[PET-OMAD-S (machine-learned potential)] half-Heusler BiNiSc: bulk modulus B = 93 GPa
[HISS] SrPtSn2Si [I4mm]: theoretical energy gap = 0.00 eV
[TPSS] orthorhombic TaW₅ [Cmmm, No. 65]: D(E) averaged from about 0.2 eV below to about 0.2 eV above E_F = 0.363 states/eV per atom
[HSE06+BSE] Ba2MgB2O6 [R-3m]: lowest direct exciton binding energy = 0.687 eV, refractive index at 589 nm including excitonic effects = 1.899
[EAM (force field)] Ti5Zr [P-62m]: volume = 18.6 Å³ per atom
[HSE06] orthorhombic O₄Sc₂Sr [Ama2, No. 40], biaxial ε_∥ = -0.5%, (010) plane: theoretical energy gap = 4.92 eV
[MACE-MPA-0 (machine-learned potential)] orthorhombic NbW₂ [Cmcm, No. 63]: minimum optical phonon frequency ω_min at the Γ point (imaginary modes negative) = 121.1 1/cm
[MVS] rhombohedral Fe₂IKO₆ [R3, No. 146]: maximum local spin moment = 3.994 μ_B
[PET-OMat-S (machine-learned potential)] tetragonal Al₃BaZn [I4mm, No. 107]: volume = 23.1 Å³ per atom
[r²SCAN+rVV10] Rb2S [P42/mnm] (remark: doubtful: it includes the strain energy of another functional's geometry): E_form = -1.12 eV per atom; vs measured: Rb2S (Fm-3m): formation enthalpy -83.2 kcal/mol, or -1.2 eV/atom (298 K)
[HSE06] tetragonal Pt₅Rh [P4/mmm, No. 123]: theoretical energy gap = 0.00 eV
[r²SCAN+rVV10] kesterite-type Cu₂Se₄SnZn, biaxial ε_∥ = +0.5%, (100) plane (remark: doubtful: the gap is so narrow that the bands may be crossed or inverted): theoretical energy gap = 0.08 eV; vs measured: unstrained Cu2Se4SnZn (tetragonal (kesterite or stannite), I-4): band gap 0.93 eV (300 K, spectroscopic ellipsometry)
[DD-r²SCANH] orthorhombic CaO₄S [Pmn2₁, No. 31]: theoretical smallest direct gap = 10.60 eV
[PBEsol] tetragonal HfRh₆Zr [P4/mmm, No. 123]: theoretical energy gap = 0.00 eV
[WC] KRbLaYTe4 [P2/m] (remark: doubtful: it includes the strain energy of another functional's geometry): mixing energy relative to Rb₂LaYTe₄ and K₂LaYTe₄ in the P2/m structure = 6.043 meV/atom
[PBEsol] trigonal C₄CrSiTi₂ [P3m1, No. 156]: single-crystal elastic constant C44 = 49.63 GPa, maximum local spin moment = 1.528 μ_B, ν (Hill average) = 0.354, polycrystalline longitudinal sound velocity = 8.154 km/s, transverse acoustic velocity v_T in polycrystalline form = 3.877 km/s, elastic Debye temperature θ_D = 573.6 K
[TM] Ti2AgCu [P4mm]: D(E) averaged from about 0.2 eV below to about 0.2 eV above E_F = 0.594 states/eV per atom, Fermi velocity averaged over the Fermi surface = 3.610 10⁵ m/s
[LDA] AgPCO [P21/m] (remark: doubtful): average ε_∞ = 5.957, zero-frequency electronic refractive index (directional average) = 2.441
[r²SCAN+SOC] nine-layer rhombohedral BaO₃Ru, [112̄0] axis strained uniaxially by -2.4%: strain-induced change in total energy = 3.894 meV/atom, uniaxial stress (+ tensile, − compressive) = -3.745 GPa
[r²SCAN+D3(BJ)] rhombohedral O₁₂WY₆ [R3̄, No. 148]: average ε_∞ = 4.215, zero-frequency electronic refractive index (directional average) = 2.053, birefringence n_∥ − n_⊥ relative to the optic axis = -0.052
[EAM (force field)] Heusler TiCo2Al [Fm-3m], +1.2% biaxial strain in the (001) plane: minimum optical phonon frequency ω_min at the Γ point (imaginary modes negative) = 170.0 1/cm
[r²SCAN+D3(BJ)-ATM] anatase O₂Ti: average ε_∞ = 6.009, zero-frequency electronic refractive index (directional average) = 2.451, birefringence n_∥ − n_⊥ relative to the optic axis = -0.092; vs measured: electronic permittivity 6.25 (anatase, single crystal, from square of refractive index), refractive index 2.6 (anatase, at 589 nm, single listed index), size of the birefringence 0.0732 (anatase, at 589 nm, 298 K)
[r2SCAN] orthorhombic Cl₃FK₂V [Immm, No. 71] (remark: not the ground state): E_form = -2.29 eV per atom
[r2SCAN] trigonal CsF₆RbTe [P3, No. 143]: cell parameter a = 6.657 Å, c-axis length = 4.404 Å, ρ = 4.519 g cm⁻³, nearest-neighbor distance averaged over all atoms = 2.246 Å, shortest Te–neighbor distance in the first coordination shell = 1.974 Å, largest Te–ligand distance in the first coordination shell = 2.158 Å
[r2SCAN] orthorhombic CsTe [Pbam, No. 55]: volume = 46.1 Å³ per atom
[HISS+SOC] monoclinic Au₅Ta [C2/m, No. 12]: D(E) averaged from about 0.2 eV below to about 0.2 eV above E_F = 0.307 states/eV per atom
[PBEsol] tetragonal CuIn₄Pt [I422, No. 97]: bulk modulus B = 97 GPa
[PET-OMat-S (machine-learned potential)] tetragonal MgSr₅ [P4/mmm, No. 123] (remark: without LO-TO splitting): maximum zone-center phonon frequency (no LO-TO splitting) = 156 1/cm
[HSE06] TiMo6 [R-3m]: D(E) averaged from about 0.2 eV below to about 0.2 eV above E_F = 0.408 states/eV per atom
[PBEsol] rhombohedral BiGaMg₂O₆ [R3, No. 146]: volume = 11.0 Å³ per atom
[PET-OMat-S (machine-learned potential)] orthorhombic AlIn [Pmmn, No. 59] (remark: doubtful: it relaxed to a cell whose proportions differ from the given one's by over 8%): volume = 22.9 Å³ per atom
[r2SCAN] tetragonal As₃GeHf₂ [P4̄m2, No. 115]: E_form = -0.79 eV per atom